In experiments on TiNbCN (alloy, Fm-3m), the Poisson's ratio is 0.22 (sound velocity). At the PET-MAD-S 1.6 (machine-learned potential) level, TiNbCN (P-3m1) shows an elastic constant C44 of 118.8 GPa, a Voigt-Reuss-Hill Poisson ratio ν_VRH of 0.242, a longitudinal wave speed c_L in a polycrystal of 8.520 km/s, a shear sound speed (polycrystalline) of 4.969 km/s and an elastic-constant Debye temperature T_D of 743.1 K.
At the MACE-MPA-0 (machine-learned potential) level, tetragonal AlMnMo (I4mm) shows a volume of 13.6 Å³/atom.